| crystal | symmetry | expt. | method | remark | result |
|---|---|---|---|---|---|
| La2NiMnO6 | No. 155 | La2NiMnO6 (cation-ordered double perovskite, P21/c): saturation moment per atom = 0.45 μB (powder, 5 K, magnetometry); La2NiMnO6 (double perovskite): ordered moment = 3 μB (ceramic, for Mn, neutron diffraction) | r2SCAN+U | - | largest atom-resolved magnetic moment 2.74 Bohr magnetons; magnetization 0.00 T; energy of the lowest non-ferromagnetic order relative to the ferromagnetic state -24 meV per magnetic atom |
| Y2TiAl | No. 129 | - | DFT (r2SCAN) | the magnetic order is undecided | largest atom-resolved magnetic moment 1.03 Bohr magnetons; magnetization 0.24 T; modulus of the electron spin polarization P(EF) 0.00 %; energy of the lowest non-ferromagnetic order relative to the ferromagnetic state 2 meV per magnetic atom |